Computed values

At the GGA-PBEsol level, SrNbNO2 (P4mm) (shear strain of +1.5% between the [100] and [001] directions) shows an energy difference ΔE with respect to the unstrained lattice of 0.664 meV per atom and a shearing stress (τ) of 1.047 GPa.
At the HSE level, antiperovskite Ca3SnO (Pm-3m) shows a computed bandgap of 0.4 eV.
At the HSE level, ScInZnSe3 (Cmcm) shows a computed minimum direct energy gap of 2.070 eV.
According to r²SCAN, Cd2SnSe3S (Cm) has a formation energy per atom of -0.6 eV per atom.
At the rVV10 level, ZrMoSe3Te (P3m1) (+0.5% biaxial strain parallel to (0001)) shows a cell volume per atom of 25 Å^3/atom.
According to r²SCAN, Li5PS (P4/mmm) has a static k value of 15.
When MgZnO2 (alloy, P63mc) is measured, the band gap is 4.5 eV (film). According to HSE, MgZnO2 (P-4m2) (+1% biaxial strain in the (001) plane) has a computed bandgap of 3.5 eV.
According to rev-vdW-DF2, VSn2S3Se3 (R3) has a mean density of states in a window of roughly ±0.2 eV centred on E_F of 0.300 states/eV per atom.
When unstrained MgTe (F-43m) is measured, the band gap is 3.5 eV (quoted in the Experimental column of Table 1). At the DD-RSH-CAM level, zinc blende MgTe (+0.8% biaxial strain parallel to (001)) shows a computed minimum direct energy gap of 3.556 eV.
According to HSE, ZrTiGeSi3 (C2) has a computed bandgap of 0.0 eV.
At the r²SCAN level, Cd2Ge2AsP2Sb (C2) shows a formation energy per atom of -0.1 eV per atom.
At the r²SCAN level, Al2NP (Pmc21) shows a lattice parameter a of 3.467 angstrom, a lattice constant b of 6.041 angstrom, a unit-cell parameter c of 5.618 angstrom, a mass per unit volume of 2.793 g/cc, a ⟨d_NN⟩ of 2.025 angstrom and a shortest bond length from N to its first coordination sphere of 1.910 angstrom.
At the r²SCAN level, Sc2HfRh2 (P-3m1) shows a wavenumber of the lowest-lying optical phonon at the Brillouin zone centre (negative if imaginary) of 127.5 1/cm.
At the r²SCAN level, 3R delafossite YCuO2 (-1% biaxial strain parallel to (11-20)) shows a wavenumber of the lowest-lying optical phonon at the Brillouin zone centre (negative if imaginary) of 125.3 1/cm, an average high-frequency dielectric constant of 4.665 and a zero-frequency electronic refractive index (directional average) of 2.160.
According to PET-MAD-S 1.6+D3(BJ) (machine-learned potential), LiInS2 (P-4m2) has an elastic constant C44 of 24.62 GPa, a Poisson's ratio (Voigt–Reuss–Hill average) of 0.319, a polycrystalline longitudinal sound velocity of 4.472 km/s, a polycrystalline transverse sound velocity of 2.304 km/s and a Debye temperature Θ_D from the average sound velocity of 273.3 K.
According to GGA-PBEsol, KScS2 (P-3m1) has a static k value of 14.
According to r²SCAN, Zn3SSeTe (Imm2) has an electron effective mass of 0.14 m0.
According to MS-B86bl, YScSe2 (R-3m) has a cell volume per atom of 22 Å^3/atom.
According to HSE, LaPdAs (P63/mmc) has a mean density of states in a window of roughly ±0.2 eV centred on E_F of 0.225 states/eV per atom.
At the r²SCAN+rVV10 level, La2FeAlO6 (I4/m) (+3% biaxial strain parallel to (001)) (remark: not the ground state) shows a largest single-site spin moment (m_max) of 4.008 μB, an energy difference ΔE with respect to the unstrained lattice of 19.58 meV per atom and a mean in-plane normal stress in the tension-positive convention of 8.634 GPa.
As measured, GaAs0.25Sb0.75 (alloy, F-43m) has a band gap of 0.68 eV (polycrystal, 300 K, optical). According to HSE, Ga4AsSb3 (Pmm2) has a computed bandgap of 0.6 eV.
According to MVS, NaAg4Cl5 (I4/mmm) (under uniaxial strain of +1.5% in the [001] direction) has a computed bandgap of 2.0 eV.
According to PET-OMat-S (machine-learned potential), SrPdRhGe2 (I-4m2) has a G_Hill of 28.16 GPa, a VRH Young's modulus of 74.50 GPa, an elastic constant C11 of 116.4 GPa, an elastic constant C12 of 31.62 GPa, an elastic constant C13 of 60.06 GPa and an elastic constant C33 of 93.95 GPa.
At the r²SCAN level, D019 Fe3Sn (P63/mmc) (remark: without LO-TO splitting) shows a highest phonon wavenumber at q = 0 (without LO–TO splitting) of 266 1/cm.
According to HSE, Ti3Fe (Immm) has a mean density of states in a window of roughly ±0.2 eV centred on E_F of 0.704 states/eV per atom and a mean carrier speed at the Fermi energy of 2.771 10⁵ m/s.
Experimentally, unstrained TaN (hexagonal, P-62m) has a density of 14.36 g/cm³ (theoretical (X-ray) density). At the r²SCAN level, TaN (I41md) (+1.6% biaxial strain parallel to (001)) shows a lattice parameter a of 2.952 angstrom, a unit-cell parameter c of 10.18 angstrom, a mass per unit volume of 14.59 g/cc, a ⟨d_NN⟩ of 2.246 angstrom, a shortest bond length from Ta to its first coordination sphere of 2.246 angstrom and a d_max from Ta to its first coordination shell of 2.264 angstrom.
In the lab, NaNO3 (R-3c) shows a volume of 12.28 Å³/atom (diffraction). According to HSE, NaNO3 (R32) has a cell volume per atom of 13 Å^3/atom.
According to r²SCAN-L, AlCuN (P4/nmm) (under 12 GPa pressure) has a mean density of states in a window of roughly ±0.2 eV centred on E_F of 0.090 states/eV per atom.
According to LDA, Ca3AlO (Pm-3m) (under uniaxial strain of +0.5% in the [110] direction) (remark: doubtful: the k-mesh, or the interpolation on it, may be too coarse; without LO-TO splitting) has a highest phonon wavenumber at q = 0 (without LO–TO splitting) of 313 1/cm.
According to AM05, YAlV2O8 (I-4) has an electron effective mass of 3.26 m0.
At the HSE level, NiCu2Sn4 (C2/m) shows a mean density of states in a window of roughly ±0.2 eV centred on E_F of 0.268 states/eV per atom.
According to GGA-PBEsol, Sc3RuRh2 (P-3m1) has a bulk modulus K of 156 GPa.